Calculated properties

Q: What does PET-OMat-S+D3(BJ) (machine-learned potential) give for C₁₀H₁₅N₃O₈ [P1]?
A: The V/N is 8.7 Å³ per atom.
Measurements on C10H15N3O8 (P1) find a volume of 8.78 Å³/atom (291 K, diffraction).

Task: estimate the r2SCAN result for ordered Cd₀.₄Hg₀.₂Zn₀.₄Te [R3m] (R3m order with 20% unlike pairs).
Answer: V/N 32.6 Å³ per atom

Q: What does r2SCAN+rVV10 give for Ca₃Ag₂Sn₂As₄ [P3̄m1]?
A: The V/N is 25.2 Å³ per atom.

Q: What does PBEsol give for InAl₆BN₈ [P3m1]?
A: The me* is 0.52 m_0.

Task: estimate the HLE17 result for Zn4S2SeTe [P4/mmm].
Answer: DOS near EF (about ±0.2 eV) 0.098 states/eV per atom

Task: estimate the HSE06+D3(BJ) result for C₈H₁₀N₂Se₆ [P1].
Answer: calculated bandgap energy 0.34 eV

Q: What does PBE+U give for Cu2MnO2F [P-1]?
A: The formation energy from the elements is -1.34 eV atom⁻¹.

Q: What does PBEsol give for Cu₃Rh₂PtNi₂ [Cm]?
A: The formation energy from the elements is 0.03 eV atom⁻¹.

Task: estimate the HSE06 result for HfTaTeSSe₂ [Pm].
Answer: DOS near EF (about ±0.4 eV) 0.361 states/eV per atom

Task: estimate the LC-ωPBE result for CaBPO₅ [P3₂21].
Answer: calculated bandgap energy 13.17 eV

Q: What does PBEsol+D3(BJ) give for SrHOBr [C2/m] (remark: doubtful: it includes the strain energy of another functional's geometry)?
A: The formation energy from the elements is -2.19 eV atom⁻¹.

Q: What does r2SCAN0 give for ordered Ba₀.₅Sr₀.₅InAlTe₄ [P422]?
A: The calculated bandgap energy is 2.45 eV.

Q: What does PET-OMAD-S (machine-learned potential) give for TiVB₂ [Pmc2₁] (at 15 GPa)?
A: The V/N is 9.0 Å³ per atom.

Task: estimate the PET-OMat-S (machine-learned potential) result for Hf6CuGa2 [P-62m].
Answer: bulk modulus B 117 GPa

Task: estimate the PET-OMat-S (machine-learned potential) result for Ca₈InN₄ [R3̄m].
Answer: elastic stiffness coefficient c44 3.17 GPa and isotropic Poisson ratio (VRH) 0.303

Q: What does M06-SX give for ordered Mg₀.₂₅Zn₀.₇₅Se₀.₂₅Te₀.₇₅ [P3m1]?
A: The me* is 0.16 m_0.